[r2SCAN meta-GGA] K2FeF5 (C2/m): maximum atomic magnetic moment μ_max = 3.96 Bohr magnetons, magnetization = 0.00 T, energy of the lowest non-ferromagnetic order relative to the ferromagnetic state = -51 meV per magnetic atom [lab value: K2FeF5 (Pna21): ordered moment = 3 μB (for Fe, extrapolated to 0 K)]
[r2SCAN+U] Ca4Co4O9 (P2/m): maximum atomic magnetic moment μ_max = 2.74 Bohr magnetons, magnetization = 0.00 T, energy of the lowest non-ferromagnetic order relative to the ferromagnetic state = -109.8 meV per magnetic atom
[HSE06 hybrid DFT] LiMnFeF6 (R3): maximum atomic magnetic moment μ_max = 4.21 Bohr magnetons, magnetization = 0.00 T, energy of the lowest non-ferromagnetic order relative to the ferromagnetic state = -83 meV per magnetic atom
[r2SCAN+U] Fe3O2F5 (Cmmm): maximum atomic magnetic moment μ_max = 3.98 Bohr magnetons, magnetization = 0.00 T, energy of the lowest non-ferromagnetic order relative to the ferromagnetic state = -213 meV per magnetic atom
[r2SCAN+U] K2MnCl6 (Fm-3m): maximum atomic magnetic moment μ_max = 3.16 Bohr magnetons, magnetization = 0.00 T, energy of the lowest non-ferromagnetic order relative to the ferromagnetic state = -4 meV per magnetic atom
[HSE06 hybrid DFT] CsCoO2 (I-42d): maximum atomic magnetic moment μ_max = 2.82 Bohr magnetons, magnetization = 0.00 T, energy of the lowest non-ferromagnetic order relative to the ferromagnetic state = -271 meV per magnetic atom [lab value: CsCoO2 (Cmce): ordered moment = 2.628 μB (for Co, 300 K, neutron powder diffraction)]
[r2SCAN+U+rVV10] LiMnRuBr6 (P2/m): maximum atomic magnetic moment μ_max = 4.50 Bohr magnetons, magnetization = 0.20 T, energy of the lowest non-ferromagnetic order relative to the ferromagnetic state = 1 meV per magnetic atom
[r2SCAN+U+rVV10] MoPoCl2 (Cm): maximum atomic magnetic moment μ_max = 2.24 Bohr magnetons, magnetization = 0.00 T, energy of the lowest non-ferromagnetic order relative to the ferromagnetic state = -48.4 meV per magnetic atom